Crystal; Space group; measured; Method; Remark; Calculated bandgap energy [eV]
SrGeO3; Pm-3m; band gap = 2.7 eV (cubic perovskite); DD-r2SCANH with spin-orbit coupling; -; 3.05
Rb2Cu2ThS4; C2/m; -; r²SCAN; -; 1.31
MgZrO3; R-3; -; HSE; -; 6.20
Ag2MgGeO4; I-4; -; TASK; -; 1.69
Co2Sn3Te3; R-3; -; HSE; -; 1.07
Tl24Mg3CdCl32; Pm-3m; -; HSEsol; -; 3.19
CrSn24Ge7Te32; R3m; -; r2SCAN+rVV10; -; 0.00
W(N3)6; P-3; -; G0W0 with spin-orbit coupling; -; 3.48
HgZnSi2As4; I-4; -; HSE; -; 1.43
LaMnO(AsO4); P-1; -; r²SCAN; -; 2.25
GdSb2O4I; P21/c; -; HSE; -; 2.97
NaTmMo2O8; P4/nnc; -; an optimally tuned hybrid; 4f levels left out; 5.04